Computed values

DFT (r2SCAN) predicts that tetragonal TiRu (space group P4/nmm, no. 129) has an energy of formation of -0.3 eV/atom. Experiment gives TiRu (Pm-3m) a formation enthalpy of -154 kJ/mol (by calorimetry).
PET-MAD-S 1.6 (machine-learned potential) predicts that orthorhombic GeScBiS2Te2 (space group Pmm2, no. 25) (2 + 2 superlattice) has an energy of formation of -0.7 eV/atom.
WC predicts that cubic LaAu4Ag (space group F-43m, no. 216) (remark: doubtful: it includes the strain energy of another functional's geometry) has an energy of formation of -0.5 eV/atom.
SOGGA11 gives LaOH (space group F-43m) an energy of formation of -1.9 eV/atom.
WC gives monoclinic La2TaNbO8 (space group Cm, no. 8) (1 + 1 superlattice) (remark: doubtful: it includes the strain energy of another functional's geometry) an energy of formation of -3.3 eV/atom.
DFT (LDA) predicts that tetragonal SrCaMg2Cu4 (space group P4/mmm, no. 123) (2 + 2 superlattice) (remark: doubtful: it includes the strain energy of another functional's geometry) has an energy of formation of 0.1 eV/atom.
DFT (LDA) gives rhombohedral CsKRbAu3As2 (space group R-3m, no. 166) (2 + 2 superlattice) (remark: doubtful: it includes the strain energy of another functional's geometry) an energy of formation of -0.5 eV/atom.
r2SCAN+SOC gives monoclinic Sc3BiSbTe (space group P2/m, no. 10) (1 + 1 superlattice) (remark: doubtful: it includes the strain energy of another functional's geometry) an energy of formation of -1.1 eV/atom.
hybrid DFT (HSE06) gives CrHfCN (space group I-4m2) (1 + 1 superlattice) (remark: doubtful: it includes the strain energy of another functional's geometry) an energy of formation of -0.8 eV/atom.
DFT (r2SCAN) gives orthorhombic Ag2BiSb (space group Pmma, no. 51) (1 + 1 superlattice) an energy of formation of 0.1 eV/atom.
DFT (r2SCAN) predicts that monoclinic Ca2Mg2TaNbN6 (space group C2, no. 5) (1 + 1 superlattice) has an energy of formation of -1.3 eV/atom.
BEEF-vdW predicts that cubic perovskite BaNbO3 (space group Pm-3m, no. 221) has an energy of formation of -2.9 eV/atom.
optB86b-vdW gives orthorhombic Pt5Sn (space group Cmmm, no. 65) (remark: doubtful: it includes the strain energy of another functional's geometry) an energy of formation of -0.2 eV/atom.
hybrid DFT (HSE06) gives tetragonal dichromium carbide (space group I4/mcm, no. 140) an energy of formation of 0.8 eV/atom.
DFT (LDA) gives tetragonal TiW2Mn (space group P4/nmm, no. 129) (remark: doubtful: it includes the strain energy of another functional's geometry) an energy of formation of -0.1 eV/atom.
hybrid DFT (HSE06) gives tetragonal NaPoSe2 (space group I4_1/amd, no. 141) (remark: doubtful: it includes the strain energy of another functional's geometry) an energy of formation of -0.6 eV/atom.
MACE-MPA-0 (machine-learned potential) gives WC-type ruthenium monoboride an energy of formation of -0.3 eV/atom.
BEEF-vdW predicts that epsilon-Ag3Sn (space group Pmmn, no. 59) (remark: doubtful: it includes the strain energy of another functional's geometry) has an energy of formation of 0.0 eV/atom. Experiment gives Ag3Sn (Pmmn) a formation enthalpy of -18.76 kJ/mol, or -0.04862 eV/atom (298.15 K, solid-state EMF at 327-427 K).
hybrid DFT (HSE06) gives orthorhombic InGaAl2Sb4 (space group P222, no. 16) (remark: doubtful: it includes the strain energy of another functional's geometry) an energy of formation of 0.0 eV/atom.
MACE-MPA-0 (machine-learned potential) predicts that rhombohedral NaLiCa2Cl6 (space group R3, no. 146) (1 + 1 superlattice) has an energy of formation of -2.3 eV/atom.
PET-MAD-S 1.6 (machine-learned potential) predicts that ScSeF (space group P4/nmm) has an energy of formation of -2.9 eV/atom.
rSCAN predicts that cubic RhSbS (space group P2_13, no. 198) (remark: doubtful: it includes the strain energy of another functional's geometry) has an energy of formation of -0.7 eV/atom.
RPA@r2SCAN predicts that tetragonal Ti4CO2N (space group P4/mmm, no. 123) (1 + 1 superlattice) has an energy of formation of -2.0 eV/atom.
N12 predicts that trigonal AgLaPd2Al2 (space group P-3m1, no. 164) has an energy of formation of -0.7 eV/atom.
DFT (r2SCAN) predicts that rhombohedral Sc3C (space group R-3m, no. 166) has an energy of formation of -0.4 eV/atom.
SCAN+rVV10 gives AgAuF4 (space group Pmmn) (2 + 2 superlattice) (remark: doubtful: it includes the strain energy of another functional's geometry) an energy of formation of -1.1 eV/atom.
DFT (r2SCAN) predicts that rhombohedral Sc2Os3Co (space group R-3m, no. 166) has an energy of formation of -0.4 eV/atom.
DFT (PBEsol) predicts that ScZrN2 (space group P4/mmm) has an energy of formation of -2.1 eV/atom.
PET-OMAD-S (machine-learned potential) gives rhombohedral V3Mo3Si2 (space group R-3, no. 148) (2 + 2 superlattice) an energy of formation of -0.5 eV/atom.
RPA@r2SCAN predicts that orthorhombic Cr2NiB2 (space group Immm, no. 71) has an energy of formation of -0.3 eV/atom.
PET-MAD-S 1.6+D3(BJ) (machine-learned potential) predicts that monoclinic Rb2Al2BiAsH2 (space group Pm, no. 6) (3 + 3 superlattice) has an energy of formation of -0.5 eV/atom.
MS-PBEl predicts that orthorhombic RuCo (space group Pmma, no. 51) (remark: doubtful: it includes the strain energy of another functional's geometry) has an energy of formation of 0.1 eV/atom.